Calculated properties

Task: estimate the DFT (PBE) result for cubic TaBiBa₂O₆ [#225] (under uniaxial strain of +1.5% in the [001] direction, other dimensions fixed).
Answer: effective mass of electrons 0.65 m0

Q: What does PET-MAD-S 1.6 (machine-learned potential) give for SiSn [#221]?
A: The atomic volume is 20.8 Å³/atom.

Task: estimate the GW (G0W0@PBE) result for LiOH [#129] ((001) biaxial strain, ε = +2%).
Answer: calculated Eg^dir 7.452 eV

Q: What does PBE+D3(BJ) give for Al₂GaInO₆ [#146] (-3% (10-10) biaxial strain, out-of-plane dimension fixed)?
A: The effective mass of electrons is 0.31 m0.

Task: estimate the GW (G0W0@PBE) result for Al₅InN₆ [#156] (pressurized to 20 GPa).
Answer: calculated Eg^dir 2.919 eV

Q: What does DFT (PBE) give for Ni₇ZrSi₈ [#65] (remark: doubtful: it includes the strain energy of another functional's geometry)?
A: The E_form is -0.28 eV per atom.

Q: What does vdW-DF-C09 give for GaBP₂ [#156] (+2% [0001] uniaxial strain) (remark: without LO-TO splitting)?
A: The ω_max(Γ) is 682 cm^-1.

Task: estimate the DFT (PBEsol) result for CoBe₁₂ [#139] ((001) biaxial strain, ε = -0.5%).
Answer: atomic volume 7.9 Å³/atom

Q: What does DFT (PBE) give for Ge2Bi2Te5 [Cm]?
A: The E_form is -0.11 eV per atom.
Measurements on Ge2Bi2Te5 (P-3m1) find a formation enthalpy of -210 kJ/mol (powder, 298 K, EMF of concentration cells).

Q: What does Stillinger-Weber (force field) give for Zn₂SeTe [#156] ((11-20) biaxial strain, ε = -1%)?
A: The atomic volume is 25.4 Å³/atom.

Q: What does DFT (PBE) give for TaWC2 [P4/mmm]?
A: The atomic volume is 10.8 Å³/atom.

Task: estimate the DFT (PBEsol) result for Sc₂LaS₄Cl [#123].
Answer: density 2.934 g/cm3, nearest-neighbor distance averaged over all atoms 2.527 Å, length of lattice vector a 4.771 Å, unit-cell edge length c 9.757 Å and mean bond length between the Cl site and its 2 nearest neighbours 2.436 Å

Q: What does SevenNet-0 (machine-learned potential) give for Sc4O3Te3 [P2/m] (remark: doubtful: it relaxed to a cell whose proportions differ from the given one's by over 8%; without LO-TO splitting)?
A: The ω_max(Γ) is 400 cm^-1.

Task: estimate the HSE06 hybrid DFT result for RbCsF₂ [#123].
Answer: calculated band gap 8.11 eV

Q: What does PET-OMat-S (machine-learned potential) give for PtNi3GeSi3 [Pm]?
A: The atomic volume is 13.4 Å³/atom.

Q: What does r2SCAN meta-GGA give for calcite-type ZnCO₃?
A: The lowest optical phonon frequency at Γ (imaginary shown as negative) is 153.7 cm^-1, the average electronic part of the relative permittivity is 3.237, the long-wavelength index of refraction (isotropic average) is 1.799 and the optical anisotropy Δn (ne − no) is -0.226.
Experiment gives ZnCO3 (R-3c) a refractive index of 1.7 and a size of the birefringence of 0.225 (smithsonite, at 589 nm).

Q: What does DFT (PBEsol) give for NbTaC₂ [#187] (pressurized to 3 GPa) (remark: doubtful)?
A: The DOS at the Fermi level is 0.397 states/eV per atom and the mean carrier speed at the Fermi energy is 4.445 10⁵ m/s.

Q: What does r2SCAN meta-GGA give for TaCuO₃ [#167] (remark: doubtful)?
A: The directionally averaged hole effective mass (harmonic mean) is 2.685 m0.

Q: What does PBE+D3(BJ) give for PtS2 [P-3m1] (remark: without LO-TO splitting)?
A: The ω_max(Γ) is 330 cm^-1.
In experiments on PtS2 (P-3m1), the highest zone-centre phonon is 343 cm⁻¹ (film, Raman).

Q: What does DFT (PBE) give for GeSiN₂O [#8] (+1.5% [010] uniaxial strain)?
A: The maximum distance from Si to its first-shell neighbors is 1.755 Å and the average lateral strain is -0.351 %.

Q: What does HSE06@PBE give for Li₃GeC₂ [#44]?
A: The calculated Eg^dir is 1.812 eV.

Task: estimate the DFT (PBE) result for Ta2F [C2/m].
Answer: electronic density of states near the Fermi level (within about 0.2 eV) 0.608 states/eV per atom and mean carrier speed at the Fermi energy 4.994 10⁵ m/s

Task: estimate the DFT (PBEsol) result for Hg₄Se₃S [#215] ((001) biaxial strain, ε = +1.2%).
Answer: energy relative to the unstrained structure 0.860 meV/atom and average of the two in-plane principal stresses (tension taken as positive) 0.439 GPa

Q: What does DFT (PBEsol) give for NaLaMn2O6 [P4/mmm] (-1.6% uniaxial strain along [110]) (remark: not the ground state; doubtful)?
A: The electronic density of states near the Fermi level (within about 0.2 eV) is 0.168 states/eV per atom and the spin polarization P close to the Fermi level is 97.95 %.